DFT results

r²SCAN+D3(BJ) run on Zr2TiSe6 (C2/m, no. 12), 2D form, 2 layers finished: ionization energy = 5.73 eV
DFT-PBE run on (11-20) CuCrSe2 surface (R3m, no. 160), 5.5 Å film (remark: doubtful: it includes the strain energy of another functional's geometry) finished: surface energy = 0.45 J/m2
DFT-PBEsol run on CoNi3GeSi3 (Imm2) finished: mean distance from Co to its 6 nearest neighbours = 2.357 Å
PBE+D3 run on (111) antifluorite Li2Se surface (Fm-3m, no. 225), 3.4 Å film finished: ionization energy = 4.59 eV
DFT-r2SCAN run on W2CrMoO12 (Imm2, no. 44) finished: mean distance from Cr to its 5 nearest neighbours = 1.780 Å
DFT-PBE run on CsNaH2O2 (Pm), neutral O vacancy (6-fold site), 48-atom cell, from the pure elements finished: defect formation energy = 3.54 eV
DFT-PBE run on wurtzite ZnS (P63mc), (11-20) surface, 3.8 Å film (remark: doubtful: it includes the strain energy of another functional's geometry) finished: surface energy = 0.29 J/m2
DFT-PBEsol run on Ti3Co4Al5 (Pm, no. 6) finished: density of states within about 0.4 eV of the Fermi level = 0.745 states/eV per atom
PBE+D3 run on ordered Al0.5In0.5N (R3m, no. 160), carbon substituting for nitrogen (next to 3 Al and 1 In), 25% C finished: calculated widest gap near the Fermi level = 0.405 eV, calculated gap between filled and empty levels = 0.000 eV; vs experimental value: Al0.5In0.5N (alloy, wurtzite, P63mc): optical gap 2.56 eV (film, sputtered on sapphire, degenerate n-type 10^20-10^21 cm-3, Burstein-Moss shifted)
DFT-r2SCAN run on (110) cubic SrCl2 surface, 12.2 Å film finished: mean distance to the nearest neighbour = 2.963 Å, distance between the film's outermost nuclei = 10.02 Å, shortest distance between two atoms = 2.879 Å
DFT-PBEsol run on ZrTiSi2 (Pmn21), (100) surface, 7.4 Å film finished: density of states within about 0.2 eV of the Fermi level = 0.609 states/eV per atom
PBE+D3(BJ) run on (010) GeSi2N4 surface (P2_1/m, no. 11), 4.4 Å film finished: ionization energy = 5.81 eV
rev-vdW-DF2 run on Sc2Ge2Te5 (P-3m1, no. 164), neutral germanium vacancy, 36-atom cell finished: mean outward shift of the defect site's first shell of neighbours = -0.014 Å, largest shift of a host atom = 0.293 Å
AM05 run on spinel CdAl2O4 finished: volume = 10.7 Å³/atom
LAK run on half-Heusler TiCoSb (F-43m, no. 216) finished: calculated band gap = 1.31 eV
HSE06@PBE run on SnSiO4 (Cmmm), (010) surface, 6.5 Å film finished: ionization energy = 8.87 eV
HSE06@PBE run on (11-20) alpha-AgGaO2 surface (R-3m, no. 166), 7.5 Å film finished: calculated smallest direct gap = 1.923 eV; vs experimental value: bulk AgGaO2 (Pna21): band gap 2.19 eV (powder)
DFT-r2SCAN run on (100) orthorhombic Ni3Sn2 surface, 14.1 Å film finished: density of states within about 0.2 eV of the Fermi level = 0.672 states/eV per atom
DFT-HSE06 run on H4MgZnO4 (C2/m) finished: calculated widest gap near the Fermi level = 4.975 eV, calculated gap between filled and empty levels = 4.975 eV
DFT-r2SCAN run on (11-20) ZrN surface (P6_3/mmc, no. 194), 11.1 Å film finished: work function = 3.86 eV; vs experimental value: ZrN (Fm-3m): work function 3.9 eV
DFT-PBEsol run on Sn5Ge (P1, no. 1), antimony substituting for tin (site 8 of 10), 1 in 20 finished: density of states within about 0.4 eV of the Fermi level = 0.159 states/eV per atom
PET-MAD-S 1.6 (machine-learned potential) run on AuGe2 (Fm-3m), (311) surface, 7.5 Å film finished: surface energy = 0.70 J/m2
SCAN run on Co3NiSiGe (Pm) (remark: doubtful: it includes the strain energy of another functional's geometry) finished: energy of mixing from Co3NiGe2 and Co3NiSi2 in the Pm structure = 11.06 meV/atom
DFT-PBE run on TiMnZnPb (Pmm2), (110) surface, 9.4 Å film (remark: doubtful) finished: density of states within about 0.2 eV of the Fermi level = 0.775 states/eV per atom, spin polarisation near the Fermi level = -21.38 %, largest spin moment on one atom = 3.081 μB
DFT-PBE run on akimotoite (MgSiO3), (11-20) surface plane, 7.2 Å film finished: mean distance to the nearest neighbour = 1.777 Å, distance between the film's outermost nuclei = 6.767 Å, shortest distance between two atoms = 1.622 Å
PBE+D3 run on ordered Al0.75In0.25As (P-43m, no. 215) finished: volume = 24.8 Å³/atom
DFT-PBEsol run on TiNbCoRu (Imma, no. 74) finished: energy of formation = -0.33 eV/atom
GLLB-SC run on ordered Hf0.5Zr0.5S2 (P2/m, no. 10), 2D form, 1 layer (remark: doubtful) finished: mean electron mass = 0.44 m_e
DFT-HSE06 run on (100) ordered Zr0.5Ti0.5O2 surface (Pmn2_1, no. 31), 7.8 Å film finished: calculated smallest direct gap = 5.522 eV; vs experimental value: bulk Zr0.5Ti0.5O2 (alloy, Pbcn): band gap 3.65 eV (diffuse reflectance at room temperature)
DFT-r2SCAN run on ZrO2, (100) film, about 7 Å thick, with Se for the outermost O finished: electron affinity = 5.26 eV
DFT-PBEsol run on (100) TiSi surface (Cmmm, no. 65), 7.2 Å film finished: work function = 3.95 eV
DFT-PBEsol run on HfSi7C8 (Pm), N substituting for C (site 6 of 8), 3.12% N finished: lattice constant a = 5.442 Å, lattice constant b = 3.127 Å, lattice constant c = 10.29 Å, mean distance from the doped site to its 4 nearest neighbours = 1.938 Å, change in volume per atom = -0.257 %